With DFT-r2SCAN, we obtain for Y$_2$GaN$_3$ in #164 (pressure: 10 GPa) a V/N of 12.2 Å³ per atom.
With DFT-PBE, we obtain for WO$_3$ in #63 (-2% uniaxial strain parallel to [100]) a V/N of 14.2 Å³ per atom. Experiment gives unstrained WO3 (P21/c) a volume of 13.24 Å³/atom (diffraction).
With DFT-PBEsol, we obtain for Pb$_5$STe$_4$ in #139 ((001) biaxial strain, ε = -1%) a V/N of 31.4 Å³ per atom.
With DFT-PBEsol, we obtain for Cd$_5$S$_2$Se$_3$ in #12 a V/N of 21.3 Å³ per atom.
Calculations on Sc2Ge2Te5 in P-3m1 with rev-vdW-DF2 yield a V/N of 28.5 Å³ per atom.
With DFT-PBEsol, we obtain for InGaAs$_2$ in #156 a V/N of 25.5 Å³ per atom.
With DFT-PBE, we obtain for Al$_5$P$_2$As$_3$ in #160 a V/N of 22.4 Å³ per atom.
With Stillinger-Weber (force field), we obtain for Hg$_2$ZnTe$_3$ in #5 ((001) biaxial strain, ε = +1%) (remark: doubtful: it relaxed to a cell whose proportions differ from the given one's by over 8%) a V/N of 29.5 Å³ per atom.
Calculations on SrTaSbO$_6$ in #216 with DFT-PBEsol yield a V/N of 13.6 Å³ per atom.
With DFT-PBEsol, we obtain for CsBrF$_6$ in #148 (-1.5% uniaxial strain parallel to [0001]) a V/N of 18.1 Å³ per atom. Experimentally, unstrained CsBrF6 (R-3) has a volume of 17.48 Å³/atom (diffraction).
Calculations on ScNbO$_4$ in #115 with DFT-PBE yield a V/N of 10.8 Å³ per atom.
With MACE-MPA-0 (machine-learned potential), we obtain for LaIn$_2$Sn in #123 ((110) biaxial strain, ε = +0.5%) a V/N of 27.7 Å³ per atom.